Calculated properties

Sr2In3Al (space group P3m1); DFT (r2SCAN); volume 29 Å³ per atom
MgSb2O6 (space group P42/mnm); r2SCAN+rVV10; volume 11 Å³ per atom; vs experiment: volume = 10.97 Å³/atom (diffraction)
CaNi10P6 (space group Pnma); DFT (r2SCAN); volume 13 Å³ per atom
RbAuTe (space group Pmma); r2SCANh; volume 37 Å³ per atom; vs experiment: volume = 36.20 Å³/atom (diffraction)
SnGeS₄ (space group I4̄); DFT (r2SCAN); volume 27 Å³ per atom
chalcopyrite BeSiAs₂ (space group I4̄2d); DFT (r2SCAN); volume 19 Å³ per atom
SrBiSe2F (space group P4/nmm); HSE06+D3; volume 24 Å³ per atom
Ca₂Zr₃O₈ (space group C2/m); DFT (r2SCAN); volume 14 Å³ per atom
GaZr₃₁N₃₂ (space group Pm3̄m); DFT (r2SCAN); volume 12 Å³ per atom
ZrNi₅Zn₇ (space group Imm2); DFT (r2SCAN); volume 13 Å³ per atom
CeRu₂CP (space group Cmcm); DFT (r2SCAN); volume 15 Å³ per atom
Ge3Se4 (space group P212121); r2SCAN+rVV10; volume 27 Å³ per atom
NaMgBO₃ (space group C2/m); DFT (r2SCAN); volume 10 Å³ per atom; vs experiment: NaMgBO3 (C2/c): volume = 10.02 Å³/atom (295 K, diffraction)
K₂NaFeO₃ (space group P1̄); DFT (r2SCAN); volume 16 Å³ per atom
Zr₃C (space group R3̄m); DFT (r2SCAN); volume 19 Å³ per atom
Zn₈MoP₈Se₇S₁₆ (space group Cm); r2SCAN+D4; volume 21 Å³ per atom